DFT results

- SbGaS2Se (Cm): HSE12 calculated band gap 1.94 eV
- Al$_{6}$N$_{5}$As (R3), -0.5% biaxial strain in the (0001) plane: TASK directionally averaged hole effective mass (harmonic mean) 0.812 m_e
- C$_{13}$H$_{9}$NSe (P2$_{1}$2$_{1}$2$_{1}$), at 2 GPa: HSE06+D3(BJ) volume per atom 9.3 Å³ per atom [observed: C13H9NSe (P212121) at ambient pressure: volume 10.91 Å³/atom (163 K, diffraction)]
- CdHg3S4 (P-43m), +3% biaxial strain in the (110) plane, other dimensions held: r²SCAN strain energy 17.42 meV atom⁻¹, ⟨σ$_{∥}$⟩ (tension positive) 3.474 GPa
- BaSbH (P1), +3% biaxial strain in the (010) plane: PBEsol (remark: doubtful: the gap is so narrow that the bands may be inverted) directionally averaged hole effective mass (harmonic mean) 0.581 m_e
- Ga2BN3 (Imm2), at 7.5 GPa: MACE-MPA-0 (machine-learned potential) lowest Γ-point phonon frequency excluding acoustic modes (imaginary reported as negative) 155.2 cm-1
- Ti$_{2}$TaMo$_{5}$ (P4$_{2}$/mmc): r²SCAN DOS near E$_{F}$ (about ±0.4 eV) 1.039 states/eV per atom, total-energy difference E − E(ordered I4/mmm) 1.666 meV atom⁻¹
- C$_{7}$Cl$_{5}$N (Pc): rVV10 electron band mass 2.34 m_e
- Cu2HgSiS4 (I-42m), at 8 GPa: PBEsol volume per atom 17.4 Å³ per atom
- Pd2Ni2GeTi (P4mm): PBEsol volume per atom 13.6 Å³ per atom
- Cu3P (Pm-3m): TASK electron band mass 0.27 m_e
- Mg$_{2}$MnPN$_{4}$ (Fmm2): PBEsol maximum spin magnetic moment on a single atom 3.131 μB
- VMn2Ge (P4/mmm), +1.2% biaxial strain in the (100) plane: LDA net magnetic moment μ 0.21 μ_B/atom
- HfSnS2Se2 (P2/m): rev-vdW-DF2 bulk modulus B 34 GPa
- Cr$_{6}$Al$_{2}$O (P-3m1): r²SCAN volume per atom 11.5 Å³ per atom
- Cu$_{2}$Ge (Fm-3m): SevenNet-l3i5 (machine-learned potential) volume per atom 15.4 Å³ per atom
- AgZnPO$_{4}$ (silver zinc phosphate) (I-4): HSE06 enthalpy of formation -1.77 eV atom⁻¹
- SrAuAs (P-6m2): PBEsol bulk modulus B 64 GPa
- DyZnSi (P-6m2): PBEsol calculated density 7.377 g/cm^3, mean NN distance 2.600 Å, cell parameter a 4.079 Å, unit cell dimension c 3.999 Å, ⟨d⟩ from the Dy site to its 12 NNs 3.089 Å
- CdZrO$_{3}$ (cadmium zirconate) (Pnma): DD-RSH-CAM calculated band gap 4.89 eV
- MnOs$_{3}$Al$_{2}$ (Cmmm), at 8 GPa: TASK DOS near E$_{F}$ (about ±0.2 eV) 0.485 states/eV per atom, spin polarization P close to the Fermi level 11.62 %, maximum spin magnetic moment on a single atom 3.268 μB
- LiLa$_{2}$FeO$_{6}$ (R-3), +1.5% uniaxial strain along [0001], other dimensions held: HISS (remark: not the ground state) net magnetic moment μ 0.30 μ_B/atom
- HfSiSe (hafnium silicon selenide) (P4/nmm): AM05 calculated band gap 0.00 eV
- tetragonal BaCu$_{2}$S$_{2}$, -0.75% uniaxial strain along [110]: r²SCAN (remark: doubtful: the differences between the cells may be largely numerical noise or rounding; without LO-TO splitting) highest Γ-point phonon frequency 297 cm-1
- MnCu$_{3}$Zn$_{4}$ (P4/mmm): MACE-MPA-0 (machine-learned potential) (remark: without LO-TO splitting) highest Γ-point phonon frequency 224 cm-1
- bcc Ar (Im-3m): HSE06+D3 volume per atom 44.3 Å³ per atom
- GaFeTa$_{2}$O$_{8}$ (Cm): HSE06 net magnetic moment μ 0.42 μ_B/atom
- AgAlGeO$_{4}$ (C2): HSE06 calculated band gap 2.96 eV
- HfSn$_{2}$S$_{4}$Se$_{2}$ (P-3m1): TASK directionally averaged hole effective mass (harmonic mean) 0.561 m_e, median photon energy hν for optical transitions 6.257 eV
- Bi3O4Cl (P4/mmm), on the lattice of Bi3O4Br: r²SCAN G$_{Hill}$ 25.82 GPa, Young's modulus E in the Hill approximation 67.64 GPa, elastic stiffness constant C$_{11}$ 141.3 GPa, elastic stiffness constant C$_{12}$ 74.97 GPa, elastic stiffness constant C$_{13}$ 22.28 GPa
- TiPtS$_{4}$ (P-3m1): LDA (remark: doubtful: it includes the strain energy of another functional's geometry) enthalpy of formation -0.98 eV atom⁻¹
- NbAl$_{3}$CN$_{3}$ (P3m1): HSE06 DOS near E$_{F}$ (about ±0.2 eV) 0.178 states/eV per atom